Computed values

Within SevenNet-l3i5 (machine-learned potential), Zr2Fe3Ga (space group P63/mmc) (+2.4% biaxial strain in the (10-10) plane) is found to have an average volume per atom of 15 A^3/atom.
Experimentally, NbN (P63/mmc) at ambient pressure has a volume of 10.55 Å³/atom (diffraction). delta′-niobium nitride (external pressure of 20 GPa) was studied in DFT-PBE, where its average volume per atom equals 10 A^3/atom.
Within DFT-PBEsol, Al2InScN4 (space group I-4) (remark: without LO-TO splitting) is found to have a highest-frequency Γ mode without LO–TO splitting of 670 cm⁻¹.
TiZr2HfSi4 (space group Pmm2) (external pressure of 9 GPa) was studied in DFT-PBEsol, where its calculated VBM–CBM gap equals 0.0 eV.
SnSi3 (space group Fmm2) (+1.5% equibiaxial strain in (010), other strain components zero) was studied in DFT-PBEsol, where its lowest zone-centre optic mode frequency (negative when imaginary) equals 93.22 cm⁻¹.
NiAs-type molybdenum mononitride (space group P6_3/mmc) (+2% strain applied along the [11-20] axis) was studied in DFT-PBEsol, where its density of states N(E) averaged over approximately EF ± 0.2 eV equals 0.468 states/eV per atom, its average electron speed at the Fermi level equals 6.876 10⁵ m/s, its strain energy equals 5.634 meV atom⁻¹ and its tension-positive uniaxial stress equals 9.612 GPa.
Y2WO6 (space group Cmce) (on the lattice of Bi2WO6) was studied in rSCAN, where its calculated direct band gap equals 1.250 eV.
SnSiO4 (space group C222_1) was studied in DFT-HSE06, where its calculated direct band gap equals 4.745 eV.
Within DFT-PBE, Mg2CdO3 (space group Immm) is found to have a formation enthalpy of -2.1 eV per atom.
Within DFT-PBEsol, GaInY2N4 (space group R3m) is found to have an average volume per atom of 13 A^3/atom.
Within DFT-PBE, GdYO2 (space group R3m) is found to have a lattice constant a of 3.776 angstrom, a c-axis length of 18.49 angstrom, a calculated density of 6.069 g/cm3, an avg. NN distance rNN of 2.286 angstrom, a distance from gadolinium to the closest atom in its first coordination shell of 2.340 angstrom and a longest Gd bond length in the first coordination shell of 2.411 angstrom.
Within HSE06@PBE, GaIn3P3As (space group Ima2) is found to have a calculated VBM–CBM gap of 0.9 eV.